DFT results

At the r2SCAN level, Fe2AlB2 [Cmmm, no. 65] shows an atomic volume of 9.0 A^3/atom. As measured, it has a volume of 9.28 Å³/atom (diffraction).
According to r2SCAN, a (10-2) slab of CdIn3GeN5 [P2_1, no. 4] has a surface energy of 1.38 J/m2.
According to r2SCAN, Cs2BaZn4Ga4Sb8O32 [P-4, no. 81] has an energy relative to competing phases of 43 meV/atom.
At the r2SCAN0 level, Nd2O3 [Ia-3] (remark: 4f levels left out) shows a calculated direct band gap of 6.18 eV. When Nd2O3 (Ia-3) is measured, the optical gap is 4.8 eV (give or take 0.1, at an unstated temperature, by spectroscopic ellipsometry, on an epitaxial film).
At the r2SCAN+rVV10 level, Lu4Pd3 [I4/mmm] shows an elastic bulk modulus of 93 GPa, a shear modulus of 38 GPa and an elastic modulus of 100 GPa.
According to r2SCAN, BaAgScTe3 [Cmcm, no. 63] has an atomic volume of 31.0 A^3/atom.
At the r2SCAN level, a (20-1) slab of Na11Zr24N36 [Cm, no. 8] shows a surface energy of 1.54 J/m2.
At the r2SCAN+rVV10 level, LaDyO2Cl2 [P4/nmm, no. 129] shows a K0 of 88 GPa.
According to r2SCAN, CuAl5O8 [F-43m, no. 216] has an atomic volume of 9.2 A^3/atom.
According to HSE06+D3, W3O8(SO4) [P21/c] has a calculated Eg of 2.48 eV.
According to r2SCAN, Ru2ZrAl [P4/mmm, no. 123] has a total magnetic moment per atom of 0.00 Bohr magnetons per atom.
At the r2SCAN level, Ti24N31 [C2/m, no. 12] shows a D_calc of 4.50 g/cm3, an energy relative to competing phases of 58 meV/atom, a cohesion energy of 6.42 eV/atom and a DOS(EF) of 0.23 per eV per atom.
At the r2SCAN+rVV10 level, Mg4Sc5In3S16 [P2, no. 3] shows a formation energy from the elements of -1.68 eV/atom.
At the RPBE level, the (001) surface of Ti4Ge4AsTe3 [P4mm] (slab: large) shows an adsorption energy of atomic chlorine at the GGA-RPBE level of -0.21 eV.
According to r2SCAN+U, Sr7CrTa4V4O24 [P222, no. 16] has an atomic volume of 12.3 A^3/atom.
At the r2SCAN level, RbPtSb [P2_13, no. 198] shows a formation energy from the elements of -0.58 eV/atom.
At the PBEsol level, Ti2Ga5Ge [P-4m2, no. 115] shows an atomic volume of 15.2 A^3/atom.
At the r2SCAN+U level, NiF3 (nickel(III) fluoride) [R-3, no. 148] shows a maximum atomic magnetic moment μ_max of 1.68 μB, a magnetization of 0.27 T and an energy advantage of parallel spin alignment over the best alternative arrangement of 10 meV per magnetic atom.
According to r2SCAN, Sm2MgHfO6 [P2_1/c, no. 14] (remark: 4f levels left out) has a calculated Eg of 5.17 eV.
At the r2SCAN level, Zr3TiWMnGe3 [Immm, no. 71] shows a shear modulus of 76 GPa and an elastic modulus of 193 GPa.
At the r2SCAN+D4 level, the (0001) surface of La6C2As5H6 [R-3m] shows a surface energy of 0.10 J/m2.
At the r2SCAN level, ScGa(BO3)2 [R-3] shows an atomic volume of 9.3 A^3/atom.
According to r2SCAN, BiBO3 (bismuth orthoborate) [Cc, no. 9] has a K0 of 83 GPa.
At the r2SCAN level, ordered In0.25Al0.75Sb [Pmn2_1, no. 31] shows a total magnetic moment per atom of 0.00 Bohr magnetons per atom.
At the HSE06 level, GeS2 [P-3c1] shows a calculated Eg of 1.52 eV. In experiments on GeS2 (amorphous), the optical gap is 3.2 eV (298 K, approximate).
According to PBEsol, KSr2VO5 [I4/mcm, no. 140] has an atomic volume of 15.2 A^3/atom.
At the r2SCAN level, HgTiS2 [R-3m, no. 166] shows a total magnetic moment per atom of 0.00 Bohr magnetons per atom.
At the r2SCAN level, a (331) slab of Y2Co2O7 [Fd-3m, no. 227] (remark: may be polar) shows a surface energy of 1.34 J/m2.
According to HSE06, Ca12Ga8Al3Si12AsN36 [P1, no. 1] has a calculated band gap including spin-orbit coupling of 3.63 eV.
At the r2SCAN level, Li2PbMgSn2O8 [P4_32_12, no. 96] shows a formation energy from the elements of -1.91 eV/atom.
At the r2SCANh level, TlAg7CuMg16Ga7S32 [P-42m] shows a D_calc of 3.44 g/cm3.
According to HSE06, CoPO4 [Cmcm] has a calculated Eg of 2.75 eV.